In the lab, Al2 Ti1 (Cmmm) shows a volume of 16.09 Å³/atom (diffraction). r2SCAN predicts that Al2 Ti1 in Cmmm, No. 65 has a cell volume per atom of 16 Å³/atom.
r2SCAN gives Ni1 Rh2(011) surface in Immm, No. 71 a surface energy per unit area of 2.4 J m-2.
DD-RSH-CAM with spin-orbit coupling predicts that O4 Pa1 Y1 in I41/amd, No. 141 has a calculated band gap of 5.8 eV.
HSE06 gives O27 Ru8 Tl8 in P-4m2, No. 115 a calculated band gap of 0.2 eV.
r²SCAN+rVV10 predicts that Ba1 Bi2 O24 Ru8 in Cm, No. 8 has an exfoliation energy normalised by in-plane area of 22.1 meV/Å^2.
r²SCAN+rVV10 gives O5 S1 Te1 in P-1, No. 2 a rigidity modulus of 26 GPa and an elastic modulus of 65 GPa.
r2SCAN predicts that Si4 Th5(21-31) surface in P6/mmm, No. 191 has a workfunction of 3.3 eV.
r2SCAN predicts that As2 Ca2 Cu1 Pt1(11-24) surface in P-6m2, No. 187 has a workfunction of 4.0 eV.